Computed values

Ca₄YScTe₆ in C2/m, monoclinic by r2SCAN+SOC => V/N 30.3 Å³ per atom
MgZnS2 in I-42d, +2% uniaxial strain along [110] by PET-OMat-S (machine-learned potential) => V/N 21.8 Å³ per atom
MoSi₂ in P4/mmm, tetragonal by DFT-HSE06 => V/N 15.6 Å³ per atom; vs measured: MoSi2 (I4/mmm): volume = 13.42 Å³/atom (diffraction)
PdInSn in F-43m by DFT-PBEsol => V/N 21.8 Å³ per atom
LiCaIrH6 in F-43m by MACE-MPA-0 (machine-learned potential) => V/N 9.7 Å³ per atom
La₆SbAs₂Te₃ in C2/m, monoclinic by DFT-HSE06 => V/N 32.4 Å³ per atom
Ba₂NiCd in R3m, rhombohedral by DFT (LDA) => V/N 34.9 Å³ per atom
CuZr2 in C2/m, at 2.5 GPa by DFT-r2SCAN => V/N 19.1 Å³ per atom; vs measured: CuZr2 (I4/mmm) at ambient pressure: volume = 19.33 Å³/atom (diffraction)
HfTaTi₂N₄ in Pmmm, orthorhombic by DFT-PBEsol => V/N 10.2 Å³ per atom
MoN in P6₃/mmc, hexagonal, -1.2% biaxial strain in the (11-20) plane by DFT-PBEsol => V/N 9.7 Å³ per atom; vs measured: unstrained MoN (P63mc): volume = 10.01 Å³/atom (diffraction)
9R Cu by DFT (LDA) => V/N 11.0 Å³ per atom; vs measured: Cu (Fm-3m): volume = 11.81 Å³/atom (diffraction)
B2 PdAl, +1.2% biaxial strain in the (001) plane by DFT (LDA) (remark: doubtful: the k-mesh, or the interpolation on it, may be too coarse) => V/N 13.9 Å³ per atom